With r²SCAN, we obtain for tetragonal Cu2 S2 Tl1 (I4/mmm, tetragonal) a bulk resistivity at room temperature of 42 uOhm cm.

Calculations on orthorhombic La1 Pt2 Sb2 Sr1 (Imm2, orthorhombic) with r²SCAN yield a heat of formation of -1.2 eV atom⁻¹.

With an independent-particle absorption spectrum (r2SCAN+rVV10, shifted to HSE06's gap), we obtain for RbKAsP2 (Fmmm) a theoretical maximum solar cell efficiency for a film 50 nm thick of 15.1 %, an optical birefringence at 589 nm of 2.732, a refractive index at a wavelength of 589 nm of 3.19 and a calculated optical absorption edge minus bandgap of 0.28 eV.

With r²SCAN, we obtain for orthorhombic zirconium titanate (ZrTiO4) (Pca21, orthorhombic) a density ρ of 5.15 g/cm^3, an energy relative to the most stable decomposition products of 8 meV/atom and an energy of cohesion of 7.15 eV atom⁻¹. Experiment gives ZrTiO4 (orthorhombic, Pbcn) a density of 5.15 g/cm³ (theoretical density from unit cell).

With isotropic Eliashberg theory in PBEsol, we obtain for tetragonal Ag2 Cl2 O4 Sr3 (I4/mmm, tetragonal) an isotropic Eliashberg T_c of 0.0 K.

With r²SCAN, we obtain for rhombohedral boron suboxide (B6O) (R-3m, rhombohedral) a mean linear thermal expansion coefficient at room temperature within the full quasi-harmonic approximation (r2SCAN) of 2.6 10⁻⁶/K and an absolute ratio of negative- to positive-Grüneisen mode contributions to thermal expansion at room temperature, calculated with r²SCAN of 0.0 %.

With GGA-PBEsol, we obtain for tetragonal Au1 La1 Sb2 (P4/nmm, tetragonal) an atomic volume of 25 Å³ per atom. Measurements on it find a volume of 25.66 Å³/atom (diffraction).

Calculations on antifluorite potassium telluride with r2SCAN+rVV10 yield a magnetic moment of 0.0 Bohr magnetons per atom.